Simulation summary

When tetragonal ordered CoGe0.5Si0.5 [P4/mmm] (pressurized to 8 GPa) is calculated with PBE, the magnetization M is 0.23 Bohr magnetons per atom. When trigonal Au2Ga2SSe3 [P3m1] is calculated with optB88-vdW, the density of electronic states g(E) within roughly 0.2 eV on either side of the Fermi level is 0.573 states/eV per atom. We ran PBEsol on W3MoO12 [P4] (remark: doubtful) and found that its average electron effective mass is 0.24 mₑ. We ran PET-MAD-S 1.6+D3(BJ) (machine-learned potential) on trigonal In2Ga2S3Se [P3m1] ((0001) plane strained biaxially by +1.5%, remaining dimensions unchanged) and found that its strain energy per atom is 4.043 meV/atom and its average of the two in-plane principal stresses (tension taken as positive) is 1.703 GPa. We ran PBEsol on hexagonal Zn2AsI [P-6m2] (pressurized to 2 GPa) and found that its total density of states (TDOS) at EF is 0.204 states/eV per atom and its mean Fermi velocity ⟨vF⟩ is 6.181 10⁵ m/s. We ran PBE on LiBeP [P4/nmm] and found that its computed band gap Eg is 1.16 eV. When rock salt NbC is calculated with LDA, the density of electronic states g(E) within roughly 0.2 eV on either side of the Fermi level is 0.362 states/eV per atom and the mean Fermi velocity ⟨vF⟩ is 8.140 10⁵ m/s. When Zn2SnGeN4 [Pc] is calculated with PBEsol, the computed band gap Eg is 0.74 eV. When tetragonal ordered W0.5Mo0.5O3 [P4cc] (uniaxially strained by -0.75% along [001]) is calculated with PBEsol, the mean atomic volume is 13.4 Å^3/atom. We ran PBEsol on monoclinic Ti2GeSiO8 [C2/m] and found that its average electron effective mass is 0.66 mₑ. When orthorhombic Ir4Ni2Ge3 [Amm2] is calculated with PBEsol, the mean atomic volume is 13.4 Å^3/atom. We ran revPBE on Mg3Cu3S5Se [P3m1] and found that its density of electronic states g(E) within roughly 0.4 eV on either side of the Fermi level is 0.541 states/eV per atom. When trigonal SbAlPAs [P3m1] is calculated with PBE+D3 (remark: doubtful: it includes the strain energy of another functional's geometry), the formation energy from the elements is -0.09 eV/atom. When orthorhombic BaSrHf2O6 [Imm2] (pressurized to 5 GPa) is calculated with r2SCAN, the frequency of the lowest Γ-point optical mode (negative values denote imaginary frequencies) is 21.19 1/cm, the average high-frequency dielectric constant is 4.227 and the static refractive index n(0) averaged over directions is 2.056. We ran LDA on AlB2-type YB2 [P6/mmm] and found that its frequency of the lowest Γ-point optical mode (negative values denote imaginary frequencies) is 360.9 1/cm. We ran MACE-MPA-0 (machine-learned potential) on orthorhombic TaNbWC3 [Imm2] and found that its mean atomic volume is 11.1 Å^3/atom. We ran r2SCAN on cubic Na3SbSe4 and found that its formation energy from the elements is -0.89 eV/atom. In experiments on LiCl (Fm-3m) at ambient pressure, the volume is 17.00 Å³/atom (diffraction). When rock salt LiCl (pressurized to 1.5 GPa) is calculated with LDA, the mean atomic volume is 14.8 Å^3/atom. When tetragonal In2CdO4 [I4/mmm] (pressurized to 4 GPa) is calculated with PBE, the density of electronic states g(E) within roughly 0.2 eV on either side of the Fermi level is 0.087 states/eV per atom. When trigonal SnZnO2 [P3m1] is calculated with PBE, the average electron effective mass is 0.62 mₑ. When monoclinic ZrSi2N4 [Pm] (using the GeSi2N4 cell parameters) is calculated with WC, the computed band gap Eg is 1.35 eV. We ran PBE on orthorhombic Hf2SnGeO8 [Immm] and found that its mean atomic volume is 12.0 Å^3/atom. We ran optB86b-vdW on 3C-BaRuO3 (pressurized to 8 GPa) and found that its density of electronic states g(E) within roughly 0.2 eV on either side of the Fermi level is 0.693 states/eV per atom, its spin polarization near EF is 0.77 % and its largest on-site spin moment is 0.706 μ_B. We ran TPSS on rhombohedral BaNi2As2O8 [R-3] (using the BaNi2P2O8 cell parameters) and found that its magnetization M is 0.00 Bohr magnetons per atom. Measurements on Li5SbO5 (C2/m) find a = 9.724, b = 3.984, c = 5.792 Å (powder neutron diffraction, on the paper's own axes). When Li5SbO5 [C2/m] (+1.5% uniaxial strain along [001]) is calculated with PBEsol, the cell parameter a is 9.679 Å, the length of lattice vector b is 4.024 Å, the c lattice constant is 5.892 Å, the crystal density is 3.630 g/cm³, the mean NN distance is 1.980 Å and the shortest Li nearest-neighbour distance is 1.959 Å. When LaNdO3 [P3m1] (-0.5% biaxial strain in the (0001) plane) is calculated with PBE, the magnetization M is 0.60 Bohr magnetons per atom. We ran PET-OMAD-S (machine-learned potential) on monoclinic PtPdTe2Se2 [Pm] (remark: without LO-TO splitting) and found that its highest Γ-point phonon frequency is 202 1/cm. When trigonal WVSeTe3 [P3m1] is calculated with rev-vdW-DF2, the crystal density is 8.029 g/cm³, the mean NN distance is 2.652 Å, the cell parameter a is 3.496 Å, the c lattice constant is 13.61 Å and the average of the 6 shortest interatomic distances from the V site is 2.610 Å. We ran PBEsol on tetragonal AgLiCaS2 [I-4m2] (remark: doubtful) and found that its hole conductivity effective mass (directional harmonic mean) is 2.760 mₑ. Experiment gives ZnCr2Se4 (Fd-3m) an ordered moment of 3.04 μB (for Cr, 1.5 K, powder neutron diffraction). We ran PBEsol on spinel ZnCr2Se4 and found that its largest on-site spin moment is 3.181 μ_B. When monoclinic AgCrP2Se6 [C2] is calculated with PBEsol, the magnetization M is 0.30 Bohr magnetons per atom. We ran optB88-vdW on rhombohedral YScGa2N4 [R3m] and found that its hole conductivity effective mass (directional harmonic mean) is 0.525 mₑ.